DFT results

At the DFT-PBE level, cubic NbCo3 (space group Pm-3m) (fixed NbRu3 cell) shows an average nearest-neighbor distance of 2.753 Å and an average Co-site bond length (12 nearest neighbors) of 2.753 Å.
At the DFT (r2SCAN) level, B2 FeCo (space group Pm-3m) shows a net spin moment of 2.41 Bohr magnetons per atom. Experiment gives it a saturation moment per atom of 2.5 μB (ordered CsCl type, 298 K, atomically ordered, approximate value).
At the DFT (r2SCAN) level, trigonal HfZrTiN3 (space group P3m1) shows a formation energy from the elements of -1.90 eV per atom.
According to PET-OMat-S (machine-learned potential), orthorhombic ordered TiSi0.75Ge0.25 (space group Pmmm) (+1% equibiaxial strain in (010)) has a V/N of 15.1 Å^3/atom.
According to SevenNet-l3i5 (machine-learned potential), rhombohedral KLiNb2O6 (space group R3m) (ordered R3m structure with 70% unlike-atom pairs) has a V/N of 15.4 Å^3/atom.
According to MACE-MPA-0 (machine-learned potential), NbW (space group Cmmm) has a V/N of 17.0 Å^3/atom.
According to PBE+D3(BJ), Bi2Se3 (space group Pnma) (+1% biaxial strain in the (100) plane) has a V/N of 27.8 Å^3/atom. Measurements on unstrained Bi2Se3 (Pnma) find a volume of 28.11 Å³/atom (diffraction).
At the DFT (r2SCAN) level, rhombohedral ordered Cr2S1.5Se1.5 (space group R3) (ε_[0001] = -0.8%, uniaxial) shows an average transverse strain of 0.184 %.